Compound & Symmetry & Case & Method & Remark & Result & measured \\
\hline
InVSe4 & Pmn21 & sheet, 2 layers & PBE+D3(BJ) & doubtful & work function 5.43 eV & - \\
yttrium aluminum indium nitride (YAl2InN4) & #65 & - & LDA & doubtful: it includes the strain energy of another functional's geometry & energy of mixing from YAl3N4 and YIn3N4 in the Cmmm structure 202.3 meV/atom & - \\
titanium orthosilicate (TiSiO4) & #216 & substitutional Sb impurity at the Ti site, substituted fraction x = 1/4 & GGA-PBEsol & - & net spin moment of the cell 0.999 μB; largest spin moment on one atom 0.208 μB & - \\
tungsten molybdenum silicide (WMoSi4) & #70 & substitutional vanadium impurity at the Mo site, substituted fraction x = 1/4 & SevenNet-l3i5 (machine-learned potential) & - & substitution energy 0.30 eV & - \\
Hf2ZrS5Se & P3m1 & Cl substituting for S (site 4 of 5), 1 in 20 & HSE & - & theoretical widest gap near the Fermi level 1.065 eV; theoretical gap between filled and empty levels 0.000 eV & - \\
In2PAs & R3m & - & r²SCAN & - & volume 27.1 Å³/atom & - \\
Al5InAs2P4 & P1 & - & GGA-PBE & doubtful & mean electron mass 0.32 m_e & - \\
MgZnO2 & Pmn21 & - & GGA-PBE & - & volume 12.3 Å³/atom & - \\
Al4As3P & #215 & substitutional Sn impurity at the Al site, substituted fraction x = 1/16 & revPBE+D3(BJ) & doubtful & substitution energy 1.88 eV & - \\
(001)-oriented lacunar spinel GaNb4Se8 surface & - & 15.5 Å slab & GGA-PBEsol & - & surface energy 0.40 J/m2 & - \\
NaLaHfZrO6 & I-4 & - & GGA-PBE & - & density 6.394 g/cm³; mean distance to the nearest neighbour 2.185 Å; lattice constant a 5.726 Å; lattice constant c 8.359 Å; mean distance from Zr to its 6 nearest neighbours 2.101 Å; mean distance from Hf to its 6 nearest neighbours 2.089 Å & - \\
MoSeTe & #164 & 2D sheet, 3-layer slab & LDA & - & theoretical band gap 0.40 eV & - \\
D022 TaPd3 & I4/mmm & (100) surface, 3.9 Å film & GGA-PBE & - & density of states within about 0.2 eV of the Fermi level 1.138 states/eV per atom & - \\
nickel monosilicide (NiSi) & #59 & (010) facet, 4.9 Å slab & GGA-PBE & - & mean distance to the nearest neighbour 2.319 Å; distance between the film's outermost nuclei 3.196 Å; shortest distance between two atoms 2.298 Å & - \\
KNi2In9 & P6/mmm & - & GGA-PBE & - & theoretical band gap 0.00 eV & - \\
(010)-oriented NaAgH2F4 surface & #12 & 7.0 Å slab & HSEsol & - & ionization energy 7.30 eV & - \\
zinc chromite (ZnCr2O4) & #141 & neutral Cr-site vacancy, 28 atoms per supercell & GGA-PBE & - & net spin moment of the cell 2 μB; largest spin moment on one atom 2.322 μB & - \\
(11-20)-oriented Ga2AlPAs2 surface & #156 & 5.9 Å slab & HSE06@PBE & - & theoretical smallest direct gap 1.168 eV & - \\
magnesium cadmium zinc oxide (Mg2CdZn3O6) & #146 & - & LDA & doubtful & hole mass (harmonic mean over directions) 0.632 m_e & - \\
(11-20)-oriented Hg5SSe2Te2 surface & #160 & 6.6 Å slab & GGA-PBE & - & ionization energy 5.07 eV & - \\
(100)-oriented MnP-type iridium monosilicide surface & #62 & 11.1 Å slab & GGA-PBEsol & - & mean distance to the nearest neighbour 2.387 Å; distance between the film's outermost nuclei 9.976 Å; shortest distance between two atoms 2.355 Å & - \\
potassium silver vanadium sulfide (K2AgVS4) & #70 & - & MS2 & - & hole mass (harmonic mean over directions) 1.259 m_e & - \\
1:2 ordered perovskite barium magnesium niobium oxide & - & neutral O-site vacancy (next to 2 Nb), 30 atoms per supercell & LDA & - & net spin moment of the cell 0.056 μB; largest spin moment on one atom 0.016 μB & - \\
(001)-oriented C54 titanium digermanide surface & #70 & 8.8 Å slab & r²SCAN & - & density of states within about 0.2 eV of the Fermi level 0.857 states/eV per atom & - \\
PdHg2Al intermetallic & #6 & - & GGA-PBEsol & - & energy of formation -0.23 eV/atom & - \\
zirconium titanium vanadium nitride (ZrTiVN3) & #156 & - & GGA-PBEsol & - & density of states within about 0.4 eV of the Fermi level 0.517 states/eV per atom & - \\
Li5NCl2 & R-3m & - & HSE & - & theoretical band gap 3.16 eV & - \\
scandium aluminum nitride (Sc4AlN5) & #12 & (100) facet, 18.0 Å slab & r²SCAN & - & work function 3.21 eV & - \\
barium tantalum oxide (Ba3Ta2O8) & #166 & - & LDA & - & mean electron mass 0.42 m_e & - \\
(100)-oriented PbSbO2Br surface & #107 & 5.9 Å slab & HSE06@PBE & - & theoretical band gap 1.97 eV & bulk PbSbO2Br (alloy, I4/mmm): band gap 2.67 eV (UV/Vis diffuse reflectance) \\
tungsten chromium sulfide (WCrS4) & #187 & - & rVV10 & - & lattice constant a 3.156 Å; lattice constant c 12.32 Å & - \\
CdO & Fm-3m & - & GGA-PBEsol & - & volume 12.9 Å³/atom & volume 12.94 Å³/atom (diffraction) \\